According to GGA-PBE, double perovskite La2CrFeO6 [R-3] (-3% strain applied along the [0001] axis) (remark: not the ground state) has a cell volume per atom of 12.0 Å³/atom.
At the SevenNet-l3i5 (machine-learned potential) level, orthorhombic hafnium oxide (HfO2) [Pbcn] shows a cell volume per atom of 12.4 Å³/atom. Experimentally, HfO2 (P21/c) has a volume of 11.53 Å³/atom (diffraction).